First-principles data

cubic TiPtSi (space group F-43m, cubic) by GGA-PBE => bulk elastic modulus 174 GPa
pyrite-type SnO2 (space group Pa-3), +1% biaxial strain in the (111) plane by rigid-ion Morse (force field) => cell volume per atom 11.2 A^3/atom; vs experiment: unstrained SnO2 (P42/mnm): volume = 11.92 Å³/atom (diffraction)
trigonal Ge2Sc2Te5 (space group P-3m1, trigonal), P-3m1 order with 0% unlike pairs by optB88-vdW (remark: doubtful: it includes the strain energy of another functional's geometry) => formation energy -0.64 eV/atom
Sc2InGaS6 (space group P-6m2) by MACE-MPA-0 (machine-learned potential) => formation energy -1.09 eV/atom
Au2GaAl3 (space group Pmmm), at 9 GPa by MS2 => electronic density of states near the Fermi level (within about 0.2 eV) 0.366 states/eV per atom
CoZn5O6 (space group P3m1), -1% biaxial strain in the (0001) plane by rigid-ion Morse (force field) => strain energy 1.384 meV per atom, mean biaxial stress (tension positive) -1.934 GPa
monoclinic Co3NiSiGe (space group Pm, monoclinic), +4.5% biaxial strain in the (010) plane, other dimensions held by GGA-PBE => mean nearest-neighbour (NN) spacing 2.391 Å, shortest Si–neighbor distance in the first coordination shell 2.345 Å, maximum first-shell bond length around silicon 2.903 Å
rhombohedral Mg2TiSiO6 (space group R3, rhombohedral) by PBE+U (remark: doubtful) => hole eff. mass (directional harmonic avg.) 1.711 m_0
MgFeF4 (space group Cmmm), -2.25% uniaxial strain along [001] by GGA-PBE => net magnetization 0.67 μB per atom
tetragonal InGa3As4 (space group P-4m2, tetragonal) by GFN1-xTB (tight binding) => shear modulus (VRH average) 23.43 GPa, isotropic Young's modulus in the Voigt–Reuss–Hill (VRH) scheme 62.23 GPa, single-crystal elastic constant C11 97.59 GPa, single-crystal elastic constant C12 34.91 GPa, single-crystal elastic constant C13 48.69 GPa, single-crystal elastic constant C33 83.74 GPa
tetragonal Ca4CCl4 (space group I4/mmm, tetragonal) by PBE0@PBE => calculated direct gap Eg,dir 2.373 eV
cubic SrTiO3, -1.2% uniaxial strain along [111] by PBE0 => calculated direct gap Eg,dir 4.322 eV; vs experiment: unstrained SrTiO3 (cubic perovskite, Pm-3m): smallest direct gap = 3.77 eV (single crystal, 300 K, spectroscopic ellipsometry)
hexagonal SnSiO4 (space group P63, hexagonal) by GGA-PBE (remark: doubtful) => calculated direct gap Eg,dir 2.988 eV
orthorhombic Sn2N2S (space group Immm, orthorhombic) by SevenNet-l3i5 (machine-learned potential) => bulk elastic modulus 99 GPa
trigonal AuBiS2 (space group P3m1, trigonal) by GGA-PBEsol => electronic density of states near the Fermi level (within about 0.2 eV) 0.262 states/eV per atom, average Fermi velocity 5.251 10⁵ m/s
cubic Ni3ZnSi (space group Pm-3m, cubic) by SevenNet-0 (machine-learned potential) (remark: without LO-TO splitting) => highest optical phonon frequency at Γ 462 1/cm